We ran r2SCAN+rVV10 on vanadium incorporated on the Re sublattice in cubic ReO3 (1 in 8) (remark: doubtful: it includes the strain energy of another functional's geometry) and found that its substitutional energy is -2.01 eV.

When a 2D sheet of Sb2Se2Te [R3m] (3 layers) is calculated with PBE+D3(BJ) (remark: doubtful), the ionization potential (IP) is 5.38 eV.

When Pt4Si3Ge [Pm] is calculated with DFT-PBEsol, the average volume per atom is 15.2 Å³ per atom.

When rutile SnO2(100) surface (9.5 Å film) is calculated with HSE06@PBE, the calculated minimum direct energy gap is 3.126 eV. Experiment gives SnO2 (P42/mnm) a band gap of 3.5 eV (n-type electrode).

When Sn5SSe4(11-20) surface [R-3m] (4.2 Å film) is calculated with DFT (LDA), the CBM depth below vacuum is 3.79 eV.

We ran DFT-r2SCAN on Li substituting for Zn (4-fold site) in NaZn4As3 [R-3m] (25% Li) and found that its electronic DOS in a window of about ±0.4 eV centered on the Fermi energy is 0.297 states/eV per atom.

We ran DFT-r2SCAN on Sn2FeTaO6 [Fm-3m] (remark: not the ground state) and found that its maximum site-projected spin moment is 4.144 μ_B.

We ran PET-OMAD-S (machine-learned potential) on the (11-20) surface of WSiC2 [R3m] (6.2 Å film) and found that its surface energy per unit area is 2.26 J/m².

When a 2D sheet of Zr2Se3S3 [Pm] (1 layer) is calculated with PBE0@PBE (remark: doubtful), the ionization potential (IP) is 6.02 eV.

When LaCoSi [P4/nmm] is calculated with optB86b-vdW, the electronic DOS in a window of about ±0.2 eV centered on the Fermi energy is 0.522 states/eV per atom, the spin polarization P close to the Fermi level is 35.52 % and the maximum site-projected spin moment is 0.346 μ_B.

When CuCrO2 [C2/m] is calculated with LAK, the maximum site-projected spin moment is 2.824 μ_B. Measurements on CuCrO2 (R-3m) find an ordered moment of 2.8 μB (for Cr, give or take 0.2, the largest moment of an elliptical helix, at 5 K, by neutron diffraction, on a single crystal).

We ran DFT-PBEsol on ZnSiP2 [R3m] and found that its average volume per atom is 18.9 Å³ per atom.